Computed values

Ti4N5 in Cmcm, orthorhombic was studied in r2SCAN, where its volume equals 9.8 Å³/atom.

NaSnP in P6_3mc, hexagonal was studied in PBE, where its volume equals 26.9 Å³/atom.

Within r2SCAN, NaMgH2 in P4/mmm, tetragonal is found to have a volume of 13.9 Å³/atom.

La2GaAlO6 in R-3, rhombohedral was studied in r2SCAN, where its volume equals 11.3 Å³/atom.

Within r2SCAN, MnFe3B in Cmcm, orthorhombic is found to have a volume of 10.7 Å³/atom.

Within PBE, SrRh in Cmcm, orthorhombic is found to have a volume of 28.1 Å³/atom.

ZrHg3GeTe in P4/nmm, tetragonal was studied in r2SCAN, where its volume equals 25.4 Å³/atom.

Within r2SCAN+rVV10, NaInTe2 in R-3m, rhombohedral is found to have a volume of 29.7 Å³/atom. Experimentally, NaInTe2 (I4/mcm) has a volume of 31.53 Å³/atom (diffraction).

Within HSE06, BaSrTc2O6 in Fm-3m is found to have a volume of 12.7 Å³/atom.

Zr8Ti in Pmma was studied in r2SCAN, where its volume equals 22.5 Å³/atom.

Within PBE, In2ZrF6 in P-3m1, trigonal is found to have a volume of 24.8 Å³/atom.

La2Os4Be4I in I4/mmm, tetragonal was studied in r2SCAN+rVV10, where its volume equals 17.8 Å³/atom.

Within r2SCAN, Nb3WB2C3 in R3m, rhombohedral is found to have a volume of 10.3 Å³/atom.

Within PBE, BeP2N4 (beryllium phosphorus nitride) in Fd-3m, cubic is found to have a volume of 7.7 Å³/atom.

Within HSEsol, Au2S (digold sulfide) in Pn-3m, cubic is found to have a volume of 24.1 Å³/atom. Experimentally, it has a volume of 21.09 Å³/atom (diffraction).

Within HSE06, VAsO4 in I41md is found to have a volume of 9.7 Å³/atom.

Within HSEsol, SrCuScTe3 in Cmcm is found to have a volume of 27.0 Å³/atom.

Within r2SCAN, AgAsSe2 in P2_1/c, monoclinic is found to have a volume of 27.9 Å³/atom. In experiments on AgAsSe2 (R-3m), the volume is 22.54 Å³/atom (diffraction).

Within r2SCAN, LiBH4 (lithium tetrahydridoborate) in P4_2/nmc, tetragonal is found to have a volume of 7.7 Å³/atom.

MgNi(OH)6 in P1, triclinic was studied in r2SCAN+rVV10, where its volume equals 6.8 Å³/atom.

PbMnO3 (lead manganite) in R-3m, rhombohedral was studied in r2SCAN+U, where its volume equals 13.4 Å³/atom.

Within r2SCAN, Th2Mn3Os in P6_3/mmc, hexagonal is found to have a volume of 19.4 Å³/atom.

Within r2SCAN, Na4Li in R-3m, rhombohedral is found to have a volume of 34.4 Å³/atom.

PtOF2 in C2/m was studied in r2SCAN+D4, where its volume equals 12.2 Å³/atom.